DFT results

[PBEsol] NbZrTi₂N₄ (No. 123): compression modulus = 292 GPa
[PET-OMAD-S (machine-learned potential)] hexagonal TaB₂: compression modulus = 268 GPa [experiment: bulk modulus 336.3 GPa (AlB2-type hexagonal, powder, equation of state from high-pressure X-ray diffraction)]
[PBE] B2 AuZn (Pm-3m): compression modulus = 118 GPa [experiment: bulk modulus 138.4 GPa (single crystal, from measured elastic constants)]
[PBEsol] T2-MgAl2C2 (P-3m1), -1.6% biaxial strain in the (11-20) plane: compression modulus = 152 GPa
[PBEsol] TiNbMo2 (P2/m): compression modulus = 208 GPa
[LAK] CsCl-type ZrRu: compression modulus = 174 GPa
[PBEsol] cubic AlP, at 4 GPa: compression modulus = 103 GPa [experiment: AlP (F-43m) at ambient pressure: bulk modulus 95 GPa]
[PET-OMAD-S (machine-learned potential)] zinc-blende CdSe (No. 216): compression modulus = 51 GPa [experiment: CdSe (P63mc): bulk modulus 53 GPa]